Compound, Symmetry, Case, Method, Remark, Result, experimental value
alpha-magnesium hydride, #136, at 8 gigapascals, CHGNet 0.3.0 (machine-learned potential), -, mean atomic volume 9.1 Å^3/atom, MgH2 (P42/mnm) at ambient pressure: volume = 10.27 Å³/atom (diffraction)
dinickel germanide, #194, at 20 gigapascals, PET-OMAD-S (machine-learned potential), -, mean atomic volume 10.5 Å^3/atom, -
rock-salt CdS, Fm-3m, -, GGA-PBE, without LO-TO splitting, highest Γ-point phonon frequency 121 1/cm, "CdS (F-43m): highest zone-centre phonon = 246 cm⁻¹ (film, 4.1 nm, 100 K, in situ resonant Raman)"
MgScGaSnN4, #6, -, GGA-PBE, -, conduction-band effective mass 0.23 m_0, -
rutile tin dioxide, -, "ε_[001] = -3%, uniaxial", DFT-LDA, without LO-TO splitting, highest Γ-point phonon frequency 755 1/cm, "unstrained SnO2 (rutile, P42/mnm): highest zone-centre phonon = 779.2 cm⁻¹ (powder, Raman)"
zinc-blende boron phosphide, -, -, GGA-PBE, -, static k value 9.3, "static permittivity = 11 (zincblende, 300 K)"
ZrW2MoN4, #10, "ε_[100] = -0.8%, uniaxial", GGA-PBEsol, -, mean atomic volume 10.3 Å^3/atom, -
LiAgB2H8, #156, -, PET-MAD-S 1.6 (machine-learned potential), -, formation energy from the elements -0.06 eV/atom, -
BaTi2O5, C2/m, +1.5% biaxial strain in the (001) plane, GGA-PBE, -, theoretical E_g^dir 2.359 eV, -
GeHfO4, #186, -, r²SCAN+D3(BJ), -, lowest zone-center optical phonon frequency (negative if imaginary) -33.11 1/cm; mean high-frequency relative permittivity 2.212; orientationally averaged refractive index in the long-wavelength limit 1.487; birefringence (n_e − n_o) 0.002, -
NbTiSe3Te, #156, (0001)-plane biaxial strain: +0.75%, r²SCAN+rVV10, -, strain perpendicular to the (0001) plane -0.384 %, -
Sr2TiNbSe6, #123, -, r²SCAN, doubtful, N(E) within ~0.2 eV of E_F 0.278 states/eV per atom, -
Heusler Ni2MnSn, #225, -, GGA-PBEsol, -, second-order elastic constant C12 156.2 GPa; second-order elastic constant C44 92.01 GPa; maximum spin magnetic moment on a single atom 3.411 Bohr magnetons; VRH Poisson's ratio 0.386, -
SrPbTi2S6, #123, at 3 gigapascals, PET-MAD-S 1.6 (machine-learned potential), -, mean atomic volume 21.0 Å^3/atom, -
wurtzite indium antimonide, -, (0001)-plane biaxial strain: -1%, DFT-LDA, without LO-TO splitting, highest Γ-point phonon frequency 189 1/cm, "unstrained InSb (zinc blende, F-43m): highest zone-centre phonon = 180 cm⁻¹ (Raman spectroscopy)"
SnGeTe2, Cm, +1.2% shear strain between [001] and [010], DFT-LDA, -, theoretical E_g^dir 0.337 eV, -
Sc3InGaN5, #8, (001)-plane biaxial strain: +1.2%, GGA-PBEsol, -, mean atomic volume 11.3 Å^3/atom, -
CuAu-ordered Ga2SbAs, P-4m2, -0.5% biaxial strain in the (001) plane, PET-OMat-S (machine-learned potential), -, ΔE vs. the undeformed cell 0.370 meV per atom; average of the two in-plane principal stresses (tension taken as positive) -0.442 GPa, -
WC-type NbN, P-6m2, -, GGA-PBEsol, -, mean atomic volume 10.6 Å^3/atom, volume = 10.44 Å³/atom (diffraction)
Pb5S4Te, #119, -, HSE, -, theoretical band gap 0.92 eV, -
Ba2ZrTiS6, #25, -, DFT-LDA, doubtful: it includes the strain energy of another functional's geometry, formation energy from the elements -2.01 eV/atom, -
HfZr3O8, #25, -, revPBE, doubtful: it includes the strain energy of another functional's geometry, formation energy from the elements -3.26 eV/atom, -
zirconium disulfide, #14, (010)-plane biaxial strain: -0.8%, GGA-PBEsol, -, cell parameter a 5.985 angstrom; unit cell dimension b 6.378 angstrom; lattice parameter c 6.243 angstrom; ρ_calc 4.387 g/cm3; mean nearest-neighbour distance 2.525 angstrom; shortest bond length from S to its first coordination sphere 2.489 angstrom, "unstrained ZrS2 (C6 (CdI2 type), P-3m1): density = 3.87 g/cm³ (298 K)"
PtPdGeSi, #11, (100)-plane biaxial strain: +1%, r²SCAN, -, N(E) within ~0.2 eV of E_F 0.270 states/eV per atom; ΔE vs. the undeformed cell 2.261 meV per atom; average of the two in-plane principal stresses (tension taken as positive) 2.349 GPa, -